Computed values

## ZnHg<sub>4</sub>Se<sub>2</sub>Te<sub>3</sub> (#160), -3% biaxial strain in the (11-20) plane
PET-OMat-S+D3(BJ) (machine-learned potential) results
energy relative to the unstrained cell: 11.62 meV/atom
mean in-plane stress, positive in tension: -1.862 GPa

## Rh<sub>3</sub>Pt (#65), on the lattice of PtPd3
DFT-r2SCAN results
density of states within about 0.2 eV of the Fermi level: 1.645 states/eV per atom
mean Fermi velocity: 3.786 10⁵ m/s

## HgNiRhSc (#216)
RPA@r2SCAN results
energy of formation: -0.43 eV/atom

## Sr4Au4InAg3 (P1)
PET-OMAD-S (machine-learned potential) results
energy of formation: -0.51 eV/atom

## Mo<sub>5</sub>Sc (#12), at 6 GPa
WC results
density of states within about 0.2 eV of the Fermi level: 0.666 states/eV per atom

## SnHfSe<sub>2</sub>Te<sub>2</sub> (#164)
HSE06+D3(BJ) results
calculated band gap: 0.00 eV

## Ca5Ga (P4/mmm)
DFT-r2SCAN results
volume: 36.4 Å³/atom

## Ga<sub>2</sub>Cs<sub>2</sub>BrCl<sub>5</sub> (#1)
DFT-PBEsol results
mean electron mass: 0.91 m_e

## AlCr<sub>2</sub>B (#194)
optB86b-vdW results
calculated band gap: 0.00 eV

## Al<sub>3</sub>Ga<sub>5</sub>N<sub>7</sub>As (#156)
DFT-PBEsol results
remark: without LO-TO splitting
top optical phonon: 778 cm-1

## Mo<sub>3</sub>CrZrTa (#160), on the lattice of HfZrCrMo3
PET-OMat-S (machine-learned potential) results
remark: without LO-TO splitting
top optical phonon: 328 cm-1

## Cd<sub>5</sub>MgS<sub>3</sub>Se<sub>3</sub> (#156)
CAM-B3LYP results
calculated smallest direct gap: 4.459 eV

## GaZn<sub>2</sub>Sc<sub>3</sub> (#164)
DFT (LDA) results
remark: doubtful: it includes the strain energy of another functional's geometry
energy of formation: -0.49 eV/atom

## ordered Zr<sub>0.25</sub>Ti<sub>0.75</sub>S<sub>2</sub> (#166)
SevenNet-0 (machine-learned potential) results
bulk modulus: 41 GPa

## Nb4Mo3Pt (Pmmm), +4.5% biaxial strain in the (001) plane
DFT-PBEsol results
volume: 17.0 Å³/atom

## Ni<sub>2</sub>RuTi (#123)
MACE-MPA-0 (machine-learned potential) results
lowest optical phonon at the zone centre (negative if imaginary): 135.5 cm⁻¹

## Cs<sub>2</sub>SeCl<sub>4</sub>Br<sub>2</sub> (#139)
DFT-r2SCAN results
remark: without LO-TO splitting
top optical phonon: 260 cm-1

## B2PN (P-4m2)
DFT-r2SCAN results
hole mass (harmonic mean over directions): 0.276 m_e

## AgSc<sub>3</sub>Mg<sub>2</sub> (#123)
MS0 results
energy of formation: -0.18 eV/atom

## ordered AuCd<sub>0.5</sub>Zn<sub>0.5</sub> (#123)
LAK results
remark: doubtful
mean Fermi velocity: 13.06 10⁵ m/s

## Sr<sub>2</sub>Sb<sub>2</sub>O<sub>2</sub>S<sub>3</sub> (#12), +2.4% biaxial strain in the (001) plane, other dimensions held
DFT (LDA) results
calculated smallest direct gap: 1.068 eV
measured: unstrained Sr2Sb2O2S3 (P21/c): band gap 2.44 eV (powder, diffuse reflectance)

## Co<sub>2</sub>NiSiGe (#187), at 6 GPa
revTPSS results
density of states within about 0.2 eV of the Fermi level: 0.844 states/eV per atom

## RuAl2 (Fddd), +1% biaxial strain in the (100) plane
DFT-PBEsol results
volume: 13.9 Å³/atom

## In4P2AsSb (P-4m2)
PET-OMat-S (machine-learned potential) results
volume: 29.6 Å³/atom

## Lu<sub>2</sub>S<sub>3</sub> (#148)
DFT-r2SCAN results
lattice constant a: 6.697 Å
lattice constant c: 18.94 Å
density: 6.041 g/cm³
mean distance to the nearest neighbour: 2.643 Å
measured: Lu2S3 (corundum, R-3c): density 6.26 g/cm³

## LaLi5F8 (I-4m2)
DFT-r2SCAN results
remark: without LO-TO splitting
top optical phonon: 550 cm-1

## MoNa<sub>2</sub>Br<sub>6</sub> (#148), -1.5% uniaxial strain along [11-20]
PBEsol+SOC results
density of states within about 0.2 eV of the Fermi level: 0.595 states/eV per atom
largest spin moment on one atom: 1.685 μB
largest orbital moment on one atom, in size: 0.152 μB

## In<sub>3</sub>PAs<sub>2</sub> (#119)
PET-MAD-S 1.6 (machine-learned potential) results
shear modulus (Hill average): 25.74 GPa
Young's modulus (Hill average): 67.36 GPa
elastic constant C11: 99.16 GPa
elastic constant C12: 28.31 GPa
elastic constant C13: 47.95 GPa
elastic constant C33: 80.41 GPa

## SnTa<sub>3</sub> (#223), -1.2% biaxial strain in the (001) plane
DFT-r2SCAN results
density: 15.01 g/cm³
mean distance to the nearest neighbour: 2.694 Å
shortest distance from Sn to its first shell of neighbours: 2.931 Å
longest distance from Sn to its first shell of neighbours: 2.971 Å
strain normal to the (001) plane: 1.034 %

## Cs2MgI4 (I4/mmm)
DFT-PBEsol results
energy of formation: -1.52 eV/atom

## CuY (#221)
DFT (LDA) results
density of states within about 0.4 eV of the Fermi level: 0.705 states/eV per atom

## SrSnO3 (Imma), +2.25% shear strain between [010] and [100]
HSE06+BSE results
refractive index at 589 nm with excitons: 2.056